DFT results

| Formula | Symmetry | Case | Theory | Remark | Result | measured |
|---|---|---|---|---|---|---|
| HfTiVSe6 | Cm | sheet, 1 layer | r2SCAN+D3(BJ) | - | cleavage energy 0.4 J/m² | - |
| InAg₅Au₆ | #71 | (001) surface, 6.1 Å thick film | DFT-r2SCAN | - | surface energy 1.1 J/m² | - |
| HgBeS₂ | #160 | Al_{Hg} center, 1/13 substitution | PET-OMAD-S+D3(BJ) (machine-learned potential) | - | substitution energy -2.5 eV | - |
| Al₂Ga₄InAs₇ | #160 | Va_{As}× center (site 2 of 7), 42-atom cell, μi = μi(pure element) | r2SCAN+D3(BJ) | doubtful: it includes the strain energy of another functional's geometry | defect formation energy 4.6 eV | - |
| chalcopyrite AlAgSe₂ | - | - | DFT-PBEsol | - | volume 24 Å³ per atom | volume 23.83 Å³/atom (diffraction) |
| Ga₃Mg | #139 | Li_{Ga} center (site 1 of 2), Li doping level: 3.7% | DFT-HSE06 | - | density of states within about 0.4 eV of the Fermi level 0.331 states/eV per atom | - |
| PtLa₃Te₂ | #139 | (100) surface, 8.9 Å thick film | DFT-HSE06 | - | calculated band gap 0.0 eV | - |
| FeRuGa | Pm | - | DFT-r2SCAN | - | density of states within about 0.4 eV of the Fermi level 0.525 states/eV per atom; spin polarisation near the Fermi level -31.07 %; largest spin moment on one atom 3.189 μB; energy of mixing from Fe2Ga and Ru2Ga in the Cmcm structure -37.61 meV/atom | - |